{"compound": "rhombohedral La4Zr3O12 (lanthanum zirconium oxide)", "space_group": "R-3", "system": "+1.6% equibiaxial strain in (10-10), other strain components zero", "method": "DFT-PBE", "calculated band-gap energy [eV]": 3.93}
{"compound": "CuAu-type Ga0.5In0.5P", "method": "PBE+D3(BJ)", "calculated band-gap energy [eV]": 0.89, "experiment": "Ga0.5In0.5P (alloy, F-43m): band gap 1.9 eV (295 K)"}
{"compound": "tetragonal AgBiO2 (silver bismuth oxide)", "space_group": "P4mm", "system": "pressure: 1.5 GPa", "method": "AM05", "calculated band-gap energy [eV]": 0.00}
{"compound": "Ba2ZrSnO6", "space_group": "P4/mmm", "system": "on the lattice of Pb2ZrSnO6", "method": "HSE06@PBE", "calculated band-gap energy [eV]": 5.13, "experiment": "unstrained BaZr0.5Sn0.5O3 (alloy, Pm-3m): band gap 4.2 eV (UV-vis diffuse reflectance at room temperature)"}
{"compound": "WRuIr2", "space_group": "Pmm2", "method": "r2SCAN+rVV10", "calculated band-gap energy [eV]": 0.00}
{"compound": "elemental silicon", "method": "AM05", "calculated band-gap energy [eV]": 0.50, "experiment": "band gap 1.17 eV (diamond)"}
{"compound": "monoclinic Sr2HfSnO6 (strontium hafnium tin oxide)", "space_group": "C2/m", "system": "pressure: 1.5 GPa", "method": "HSE06@PBE", "calculated band-gap energy [eV]": 5.69}
{"compound": "Ge3S2Se", "space_group": "P-3m1", "method": "HSE06@PBE", "remark": "doubtful: the step to a band edge, which was taken from another method's bands, may not hold here", "calculated band-gap energy [eV]": 0.00}
{"compound": "copper aluminium ditelluride", "system": "2D sheet, uniaxially strained in-plane by +3%, normal to a shortest lattice vector", "method": "DFT-PBEsol", "calculated band-gap energy [eV]": 0.79}
{"compound": "CsNiCl3-type cesium cadmium tribromide", "method": "DFT-PBE", "calculated band-gap energy [eV]": 2.92, "experiment": "optical gap 4.1 eV (experimental value quoted from earlier work)"}
{"compound": "triclinic GeHfO8Zr2", "space_group": "P1", "system": "+0.75% uniaxial deformation along [100]", "method": "HSE06@PBE", "calculated band-gap energy [eV]": 5.75}
{"compound": "W3TaGeSi7", "space_group": "Cm", "method": "LAK", "calculated band-gap energy [eV]": 0.00}